tetragonal SrSnO2Br2 [P4mm]
functional: r2SCAN+rVV10
D_calc: 5.375 g/cm^3
avg. NN distance r_NN: 2.510 Å
unit-cell parameter a: 3.841 Å
cell parameter along the c axis: 8.336 Å
average Sr-site bond length (4 nearest neighbors): 2.518 Å

hexagonal InGaS3 [P61]
functional: HSE06
theoretical energy band gap: 3.27 eV
measured: band gap 2.73 eV (imaging spectroscopic ellipsometry)

Au5Sn [R32], -3% biaxial strain in the (11-20) plane
functional: r2SCAN
unit-cell parameter a: 5.092 Å
cell parameter along the c axis: 14.10 Å
D_calc: 16.70 g/cm^3
avg. NN distance r_NN: 2.869 Å
shortest center-to-vertex distance in the Sn coordination polyhedron: 2.876 Å
d_max from Sn to its first coordination shell: 3.138 Å
measured: unstrained Au5Sn (ζ', hcp, R32): density 17.08 g/cm³; unstrained Au5Sn (R32): a = 5.092, c = 14.333 Å (diffraction)

hexagonal TiGe [P-6m2], same cell size and shape as SnGe
functional: PBEsol
avg. NN distance r_NN: 2.572 Å
average Ti-site bond length (4 nearest neighbors): 2.699 Å

In4NP2As [P3m1]
functional: LDA
remark: doubtful: it includes the strain energy of another functional's geometry
ΔH_f: -0.09 eV per atom

face-centered cubic metallic rhodium, biaxially strained by -2% in the (110) plane
functional: TPSS
volume: 13.4 Å3/atom
measured: unstrained Rh (Fm-3m): volume 13.75 Å³/atom (diffraction)

orthorhombic LaTiNO2 [I212121], biaxially strained by +3% in the (001) plane
functional: r2SCAN+rVV10
theoretical minimum direct energy gap: 1.664 eV

cubic Pb2ErNbO6 [Fm-3m]
functional: MACE-MPA-0 (machine-learned potential)
volume: 14.9 Å3/atom

V3Mn2Al [P4/mmm]
functional: PET-OMat-S (machine-learned potential)
C44: 87.44 GPa
Voigt-Reuss-Hill Poisson ratio ν_VRH: 0.309
longitudinal sound velocity v_l (polycrystalline): 6.659 km/s
polycrystalline shear wave velocity: 3.502 km/s
Debye characteristic temperature from elastic data: 500.0 K

triclinic HgGaBr4 [P-1], biaxially strained by +1.5% in the (001) plane
functional: r2SCAN+D3(BJ)
elastic strain energy: 0.765 meV atom⁻¹
mean biaxial stress (tension positive): 0.304 GPa

trigonal BaLaPd2As2 [P-3m1]
functional: PET-OMat-S (machine-learned potential)
lowest zone-centre optic mode frequency (negative when imaginary): 62.43 cm^-1

wolframite-type magnesium wolframate, +1.5% [100] uniaxial strain
functional: PBEsol
electron band mass: 2.31 mₑ

tetragonal yttrium oxytelluride [I4/mmm], biaxially strained by -1% in the (110) plane
functional: r2SCAN
lowest zone-centre optic mode frequency (negative when imaginary): 67.45 cm^-1
average ε_∞: 6.321
long-wavelength refractive index n_∞ averaged over polarisation directions: 2.514

orthorhombic Pt3Fe2Ni2 [Imm2], at 15 gigapascals
functional: PBEsol
volume: 12.1 Å3/atom

cubic lead(II) metasilicate [Pm-3m]
functional: WC
volume: 10.2 Å3/atom
measured: PbSiO3 (P2/c): volume 14.93 Å³/atom (diffraction)

V5Ru4Co [P4/mmm]
functional: PBEsol
power reflection coefficient at 589 nm: 65.29 %
refractive index n (λ = 589 nm): 4.847
extinction coefficient k at 589 nm: 4.656
refractive index n (λ = 193 nm): 0.746
extinction coefficient k at 193 nm: 2.703